Calculated properties

tetragonal perovskite SnSrO3
functional: PET-OMAD-S (machine-learned potential)
volume: 13.2 Å³ per atom
experiment: SnSrO3 (Pnma): volume 13.07 Å³/atom (diffraction)

MgPbSSe (space group R3m), -2.4% biaxial strain in the (11-20) plane
functional: LDA
volume: 22.1 Å³ per atom

GaAl (space group R-3m), -3% biaxial strain in the (0001) plane
functional: PBEsol
lattice constant a: 2.849 Å

orthorhombic ordered Ga0.2Al0.8Sb (space group Imm2)
functional: PBEsol
computed band gap: 0.90 eV
experiment: Ga0.2Al0.8Sb (alloy, F-43m): band gap 1.49 eV (300 K, cast ingot, p-type 8.6e17 to 2.8e18 cm-3, optical)